{"formula": "TaPd", "sg": "Pmma", "xc": "rMS-RPBEl", "volume [Å³ per atom]": 16.0}
{"formula": "GaAl2P3", "sg": "I-4m2", "case": "at 0.5 GPa", "xc": "DFT-PBEsol", "volume [Å³ per atom]": 20.2}
{"formula": "tetragonal Mo2V5", "sg": "I4/mmm", "case": "pressure: 10 GPa", "xc": "DFT-r2SCAN", "volume [Å³ per atom]": 13.3}
{"formula": "cubic AlY", "sg": "Pm-3m", "xc": "vdW-DF2", "volume [Å³ per atom]": 24.6}
{"formula": "Ag4CaP2", "sg": "R-3m", "xc": "PET-OMat-S (machine-learned potential)", "volume [Å³ per atom]": 19.1}
{"formula": "Zn2CdO3", "sg": "Immm", "xc": "DFT-PBEsol", "volume [Å³ per atom]": 12.3}
{"formula": "monoclinic PtS4Se2Sn2", "sg": "C2/m", "case": "+0.5% (100) biaxial strain", "xc": "rev-vdW-DF2", "volume [Å³ per atom]": 23.1}
{"formula": "InZrCu4", "sg": "F-43m", "xc": "DFT-HSE06", "volume [Å³ per atom]": 14.9}
{"formula": "monoclinic barium bismuthate", "sg": "C2/m", "case": "-1% (001) biaxial strain", "xc": "SevenNet-l3i5 (machine-learned potential)", "volume [Å³ per atom]": 17.1, "observed": "unstrained BaBiO3 (C2/m): volume = 16.51 Å³/atom (diffraction)"}
{"formula": "monoclinic AuV", "sg": "P2/m", "xc": "DFT (LDA)", "volume [Å³ per atom]": 14.6}
{"formula": "orthorhombic bismuth metasilicate", "sg": "Cmc2_1", "xc": "MACE-MPA-0 (machine-learned potential)", "volume [Å³ per atom]": 14.6}
{"formula": "monoclinic Al3AsGaP3", "sg": "Pm", "xc": "PET-OMAD-S (machine-learned potential)", "volume [Å³ per atom]": 21.0}
{"formula": "Hg2STe", "sg": "P-4m2", "case": "+3% biaxial strain in the (001) plane", "xc": "DFT-r2SCAN", "volume [Å³ per atom]": 31.0}
{"formula": "CrTiHfN3", "sg": "Imm2", "xc": "DFT-PBEsol", "volume [Å³ per atom]": 9.8}
{"formula": "orthorhombic Mo4Nb2PtRu", "sg": "Pmmm", "xc": "PET-OMat-S (machine-learned potential)", "volume [Å³ per atom]": 16.1}
{"formula": "orthorhombic Hg3Te4Zn", "sg": "Amm2", "case": "pressure: 2 GPa", "xc": "Stillinger-Weber (force field)", "volume [Å³ per atom]": 30.9}
{"formula": "orthorhombic Ba3O7Sr4", "sg": "Immm", "case": "uniaxially strained by -2.4% along [001]", "xc": "DFT-PBEsol", "volume [Å³ per atom]": 18.3}
{"formula": "rock-salt niobium(IV) carbide", "sg": "Fm-3m", "xc": "DFT-PBEsol", "volume [Å³ per atom]": 11.0, "observed": "volume = 11.16 Å³/atom (diffraction)"}
{"formula": "TiNiSi4", "sg": "P4/mmm", "case": "+0.8% biaxial strain in the (100) plane", "xc": "SCAN+rVV10", "volume [Å³ per atom]": 14.6}
{"formula": "orthorhombic InN5Sc3Y", "sg": "Imm2", "xc": "DFT-HSE06", "volume [Å³ per atom]": 12.2}
{"formula": "BaBeGeO4", "sg": "Cm", "xc": "DFT-HSE06", "volume [Å³ per atom]": 14.4}
{"formula": "orthorhombic AlHg2KS4", "sg": "I222", "xc": "SevenNet-l3i5 (machine-learned potential)", "volume [Å³ per atom]": 27.9}
{"formula": "cubic Cd3Hg4Mg4Zn", "sg": "P-43m", "xc": "PET-OMAD-S (machine-learned potential)", "volume [Å³ per atom]": 23.1}
{"formula": "trigonal C4SiTaZr2", "sg": "P3m1", "case": "+1.5% (11-20) biaxial strain", "xc": "DFT-PBEsol", "volume [Å³ per atom]": 14.3}
{"formula": "cubic Fe3V", "sg": "Pm-3m", "case": "uniaxially strained by -0.5% along [111]", "xc": "CHGNet 0.3.0 (machine-learned potential)", "volume [Å³ per atom]": 11.1}
{"formula": "tetragonal Al4Ti2Zr", "sg": "I4/mmm", "xc": "optB88-vdW", "volume [Å³ per atom]": 17.3}
{"formula": "cubic InOSn3", "sg": "Pm-3m", "xc": "DFT-r2SCAN", "volume [Å³ per atom]": 23.0}
{"formula": "B19 AuTi", "sg": "Pmma", "case": "+0.5% (001) biaxial strain", "xc": "rVV10", "volume [Å³ per atom]": 17.6, "observed": "unstrained AuTi (Pm-3m): volume = 17.23 Å³/atom (diffraction)"}
{"formula": "tetragonal HfSbZn", "sg": "P4/nmm", "xc": "DFT-PBEsol", "volume [Å³ per atom]": 20.5}
{"formula": "BeHf", "sg": "Cmcm", "xc": "SCAN", "volume [Å³ per atom]": 15.2}
{"formula": "tetragonal Ta2Si (ditantalum silicide)", "sg": "I4/mcm", "case": "+2.4% (110) biaxial strain", "xc": "PET-OMAD-S (machine-learned potential)", "volume [Å³ per atom]": 16.3}
{"formula": "rhombohedral AsIn4NP2", "sg": "R3m", "case": "pressure: 4 GPa", "xc": "DFT-PBEsol", "volume [Å³ per atom]": 22.2}